Calculated properties

Calculations on Hg3MgSSe2Te (space group Cm, monoclinic) with DFT-r2SCAN yield an average volume per atom of 29.2 Å3/atom.

With MACE-MPA-0 (machine-learned potential), we obtain for Pt3W (space group I4/mmm, tetragonal) an average volume per atom of 15.5 Å3/atom.

Calculations on Zn2HgCd3S6 (space group P3m1, trigonal) with DFT-r2SCAN yield an average volume per atom of 23.5 Å3/atom.

With MACE-MPA-0 (machine-learned potential), we obtain for Ga3AlMn2Ti2 (space group I4mm, tetragonal) an average volume per atom of 14.8 Å3/atom.

With DFT-HSE06, we obtain for In2HgTeSe3 (space group Cm, monoclinic) an average volume per atom of 31.3 Å3/atom.

Calculations on WLuO4 (space group P2/c, monoclinic) ((010) plane strained biaxially by +1.6%) with DFT-r2SCAN yield an average volume per atom of 11.9 Å3/atom.

With BEEF-vdW, we obtain for Au2YSi2 (space group I4/mmm, tetragonal) an average volume per atom of 18.8 Å3/atom.

With DFT-PBEsol, we obtain for ordered Hf0.5Ti0.5B2 (space group Pmmm, orthorhombic) an average volume per atom of 9.1 Å3/atom.

Calculations on Ca4N2ClI (space group R-3m) with DFT-PBEsol yield an average volume per atom of 20.3 Å3/atom.

Calculations on ordered Sn0.5Ge1.5C (space group P3m1, trigonal) (external pressure of 2.5 GPa) with DFT (LDA) yield an average volume per atom of 16.3 Å3/atom.

With PET-OMat-S (machine-learned potential), we obtain for GaNi2Ta (space group P4/mmm, tetragonal) an average volume per atom of 13.3 Å3/atom. Experimentally, GaNi2Ta (Fm-3m) has a volume of 13.05 Å³/atom (diffraction).

With DFT-HSE06, we obtain for MoSc2C2 (space group C2/c, monoclinic) an average volume per atom of 13.9 Å3/atom.

With MACE-MPA-0 (machine-learned potential), we obtain for AuBa2P (space group Fm-3m, cubic) ((111) plane strained biaxially by +0.75%) an average volume per atom of 31.7 Å3/atom.

Calculations on InNiY2 (space group P4/mmm, tetragonal) with DFT (LDA) yield an average volume per atom of 21.3 Å3/atom.

With DFT-r2SCAN, we obtain for Ag4ScMg3 (space group P4/mmm, tetragonal) an average volume per atom of 18.6 Å3/atom.

Calculations on AlCa4As (space group P4/mmm, tetragonal) with PET-OMat-S (machine-learned potential) yield an average volume per atom of 32.4 Å3/atom.

With DFT-PBEsol, we obtain for CsRbHOCl (space group P1) an average volume per atom of 26.3 Å3/atom.

Calculations on Ag2CaP (space group Cm, monoclinic) with DFT (LDA) yield an average volume per atom of 20.9 Å3/atom.

With MS0, we obtain for VTa2C2Si (space group I4mm, tetragonal) an average volume per atom of 12.9 Å3/atom.

With PET-MAD-S 1.6+D3(BJ) (machine-learned potential), we obtain for Y2SSe2 (space group Immm, orthorhombic) an average volume per atom of 27.3 Å3/atom.

With PET-OMat-S (machine-learned potential), we obtain for W2IrNi (space group Pmm2) (+3% uniaxial strain along [100]) an average volume per atom of 14.6 Å3/atom.

With DFT (LDA), we obtain for SnSi3 (space group P-4m2) (-3% uniaxial strain along [100]) an average volume per atom of 22.6 Å3/atom.

With DFT (LDA), we obtain for Ni2Al (space group Cmc21) (at 2.5 GPa) an average volume per atom of 11.0 Å3/atom.

With SevenNet-0 (machine-learned potential), we obtain for PdBaF6 (space group Fm-3m, cubic) an average volume per atom of 23.2 Å3/atom.

Calculations on PdLaSi (space group I41md, tetragonal) with MACE-MPA-0 (machine-learned potential) yield an average volume per atom of 22.7 Å3/atom.

Calculations on NiSe2 (space group P-3m1, trigonal) ((0001) plane strained biaxially by +2.4%) with vdW-DF-cx yield an average volume per atom of 18.6 Å3/atom. When unstrained NiSe2 (Pa-3) is measured, the volume is 17.65 Å³/atom (diffraction).

Calculations on Be2LiKSb2 (space group P-3m1, trigonal) with DFT-PBEsol yield an average volume per atom of 21.4 Å3/atom.

With vdW-DF3-opt2, we obtain for Mg3HgS2Te2 (space group R3m, rhombohedral) an average volume per atom of 28.4 Å3/atom.

With HISS, we obtain for Fe2Rh (space group Fd-3m) (remark: doubtful) an average volume per atom of 13.2 Å3/atom.

With DFT-r2SCAN, we obtain for KBiO2 (space group C2/c) (+3% biaxial strain in the (010) plane) an average volume per atom of 19.7 Å3/atom. In experiments on unstrained KBiO2 (C2/c), the volume is 18.92 Å³/atom (diffraction).

Calculations on BiBaAs (space group P21/m, monoclinic) with DFT-HSE06 yield an average volume per atom of 33.8 Å3/atom.

Calculations on AlIn2P3 (space group P-3m1, trigonal) ((0001) plane strained biaxially by -3%) with DFT-PBEsol yield an average volume per atom of 18.3 Å3/atom.